First-principles data

compound, symmetry, theory, volume per atom [Å3/atom], experimental value
marcasite-type osmium diantimonide, -, DFT-r2SCAN, 21.7, volume 21.26 Å³/atom (diffraction)
AsBi4BrSe2Te2, "Cm, #8", PBEsol+D3(BJ), 29.4, -